Simulation summary

| crystal | symmetry | system | method | remark | result | experiment |
|---|---|---|---|---|---|---|
| orthorhombic germanium(II) sulfide | Pnma | - | HSE | - | theoretical Eg^dir 1.70 eV; theoretical energy gap including spin-orbit interaction 1.68 eV | smallest direct gap = 1.6 eV (single crystal, room-temperature absorption), band gap = 1.65 eV |
| V3Ga2N | P4132 | (221) surface | r²SCAN | - | surface energy 1.9 J/m² | - |
| Bi2Po3 | R-3m | - | vdW-DF-cx | - | heat of formation -0.1 eV per atom | - |
| rhombohedral Sb₈Se₃ | R3̄m | - | r²SCAN+rVV10 | - | shear modulus μ 24 GPa; modulus of elasticity 59 GPa | - |
| ThHg2Sn | Fm-3m | (111) surface | r²SCAN | - | vacuum work function 4.2 eV | - |
| orthorhombic Hf₂ZrNi₄Si₄ (hafnium zirconium nickel silicide) | Immm | - | r²SCAN | - | net spin moment 0.0 μB per atom | - |
| rhombohedral Ge₃Te₄ | R3̄m | - | rev-vdW-DF2 | - | mean atomic volume 28 Å³ per atom | - |
| hexagonal CaCuAs (calcium copper arsenide) | P6₃/mmc | (101̄3) face | r²SCAN+rVV10 | - | surface energy 1.2 J/m² | - |
| tetragonal ordered Mg₀.₅Hg₀.₅SnP₂ | I4̄ | - | r²SCAN | - | heat of formation -0.2 eV per atom | - |
| chalcopyrite copper aluminum sulfide (102) | - | - | r²SCAN | - | surface energy 0.7 J/m² | - |
| monoclinic Y₂PtSi₂ (yttrium platinum silicide) | C2/m | - | r²SCAN | - | theoretical Eg 0.0 eV | - |
| orthorhombic GeSc₃Se₂ | Immm | - | r²SCAN | - | B0 84 GPa | - |
| monoclinic Sr₂Fe₂Sn₂N (strontium iron tin nitride) | C2/m | - | r²SCAN | - | net spin moment 0.0 μB per atom | - |
| triclinic KC₃O₅N₄H | P1̄ | - | HSE | - | theoretical Eg 3.8 eV | - |
| Cu2GeTeS2 | Imm2 | - | r²SCAN | - | shear modulus μ 33 GPa; modulus of elasticity 86 GPa | - |
| HfZr2Ni | Cmcm | - | r²SCAN | - | net spin moment 0.0 μB per atom | - |
| cubic AsPPt | P2₁3 | - | r²SCAN | - | heat of formation -0.7 eV per atom | - |
| SrLaNiRuO6 | Pc | - | HSE | - | theoretical Eg^dir 2.67 eV | - |
| Sm2WN4 | Fddd | - | G0W0@r²SCAN | 4f levels left out | theoretical direct–fundamental quasiparticle gap difference (G₀W₀, electron–hole interaction neglected) 0.06 eV | - |
| triclinic BiMnVO₅ (bismuth manganese vanadium oxide) | P1̄ | transition: Néel | HSE06 fit to orders | from a doubtful fit | mean-field Néel temperature T_N from HSE06 energy mapping 14 K; Curie–Weiss temperature ΘCW from a spin-model fit to HSE06 energies of magnetic orders -7 K; magnon bandwidth from HSE06 energy mapping 2 meV; spin-wave velocity (HSE06, total-energy mapping) 0.8 km s⁻¹ | - |
| tetragonal BiSc₄Te₃ (bismuth scandium telluride) | I4/mmm | (100) face | r²SCAN+rVV10 | - | surface energy 0.6 J/m² | - |
| tetragonal Co₂La₂O₃Te₂ | I4/mmm | - | r²SCAN | - | B0 79 GPa | - |
| rhombohedral B₆Ca₇O₁₈Zr | R3̄ | - | r²SCAN | - | mean atomic volume 12 Å³ per atom | - |
| rhombohedral CaSnSe₂ (calcium tin selenide) | R3̄m | (0001) face | r²SCAN+rVV10 | may be polar | surface energy 1.7 J/m² | - |